Computed values

EAM (force field) gives CoPtFe (P3m1) a lowest ω_opt(Γ) (< 0 if imaginary) of 75.55 cm^-1. PET-OMAD-S (machine-learned potential) gives vacancy-ordered double perovskite cesium hexabromopalladate(IV) (remark: without LO-TO splitting) a highest phonon wavenumber at q = 0 (without LO–TO splitting) of 257 cm^-1. Experimentally, it has a highest zone-centre phonon of 255 cm⁻¹ (powder, far-infrared ATR peak). r²SCAN predicts that ordered Hf0.5Ti0.5Se2 (#14) (at 6 GPa) has an atomic volume of 21.7 Å^3/atom. GW (G0W0@PBEsol) predicts that 2H-silicon carbide (-2.25% uniaxial strain along [11-20], other dimensions held) has a calculated lowest direct bandgap of 5.085 eV. As measured, unstrained SiC (3C, F-43m) has a smallest direct gap of 6.0 eV (298 K). PET-OMat-S (machine-learned potential) gives Mg2AgGe (#216) a lowest ω_opt(Γ) (< 0 if imaginary) of 65.96 cm^-1. GGA-PBEsol predicts that ordered Mg0.25Zn0.75O (#121) (+2.4% biaxial strain in the (001) plane) has an E(ε) − E(0) of 3.465 meV atom⁻¹ and an average in-plane stress (σ_xx + σ_yy)/2 (tensile > 0) of 2.034 GPa. PET-OMAD-S (machine-learned potential) gives ordered Ga0.2Al0.8P (#44) (at 0.5 GPa) an atomic volume of 20.3 Å^3/atom. GGA-PBE predicts that a freestanding sheet of WSe2 (tungsten diselenide) (remark: without LO-TO splitting) has a highest phonon wavenumber at q = 0 (without LO–TO splitting) of 254 cm^-1. PET-OMAD-S (machine-learned potential) predicts that BiTe (bismuth monotelluride) (#225) (+1% biaxial strain in the (110) plane) has an E(ε) − E(0) of 0.567 meV atom⁻¹ and an average in-plane stress (σ_xx + σ_yy)/2 (tensile > 0) of 0.258 GPa. GGA-PBE predicts that Y2HfNbO7 (#8) has an average distance from the Nb site to its 5 nearest neighbors of 2.013 Å. r²SCAN predicts that AlB2-type yttrium diboride (-2% biaxial strain in the (0001) plane) has a DOS within ~0.2 eV of E_F of 0.300 states/eV per atom, a Fermi velocity averaged over the Fermi surface of 6.497 10⁵ m/s and an average in-plane stress (σ_xx + σ_yy)/2 (tensile > 0) of -8.178 GPa. GGA-PBE gives Ni (Fm-3m) an atomic volume of 10.9 Å^3/atom. Measurements on it find a volume of 10.94 Å³/atom (293 K, diffraction). GGA-PBE predicts that IrSnO4 (#65) has a DOS within ~0.2 eV of E_F of 0.452 states/eV per atom, a spin polarisation in the vicinity of the Fermi level of -7.02 % and a highest spin magnetic moment among all atomic sites of 0.320 μ_B. GGA-PBEsol gives TaNb3As2P2 (Cm) (+2.25% biaxial strain in the (010) plane, other dimensions held) an E(ε) − E(0) of 19.68 meV atom⁻¹ and an average in-plane stress (σ_xx + σ_yy)/2 (tensile > 0) of 8.509 GPa. GGA-PBEsol gives dyscrasite (Ag3Sb) (#25) (+1.5% biaxial strain in the (001) plane) a DOS within ~0.2 eV of E_F of 0.285 states/eV per atom, a Fermi velocity averaged over the Fermi surface of 9.598 10⁵ m/s, an E(ε) − E(0) of 2.495 meV atom⁻¹ and an average in-plane stress (σ_xx + σ_yy)/2 (tensile > 0) of 1.422 GPa. GGA-PBE gives rubidium-intercalated graphite (RbC8) (+2.4% uniaxial strain along [010], other dimensions held) a calculated electronic band gap of 0.00 eV. In the lab, unstrained RbC8 (Fddd) shows a band gap of 0 eV (a metal, no gap). r²SCAN gives FeSi-type PtAl a formation energy of -1.12 eV/atom. In experiments on it, the formation enthalpy is -47.95 kcal/mol (298 K). optB88-vdW gives GePtS2Se2 (P3m1) a DOS within ~0.4 eV of E_F of 0.190 states/eV per atom. MACE-MPA-0 (machine-learned potential) gives Ge7Se6Te (C2/m) a formation energy of -0.20 eV/atom. GFN1-xTB (tight binding) predicts that Bi2Se (#164) (+1.2% biaxial strain in the (10-10) plane) has an E(ε) − E(0) of -5.486 meV atom⁻¹ and an average in-plane stress (σ_xx + σ_yy)/2 (tensile > 0) of 0.488 GPa. GGA-PBE predicts that ZrCo3B2 (P6/mmm) (+2% uniaxial strain along [11-20]) has a calculated electronic band gap of 0.00 eV. GGA-PBE gives Cd3PBi (#25) a calculated electronic band gap of 0.00 eV. LDA predicts that Cu4O3 (I41/amd) has a magnetic moment of 0.07 Bohr magnetons per atom. GGA-PBEsol gives Pb2HfTiO6 (#99) a lowest ω_opt(Γ) (< 0 if imaginary) of -65.08 cm^-1, a mean high-frequency relative permittivity of 6.777 and a zero-frequency electronic refractive index (directional average) of 2.603.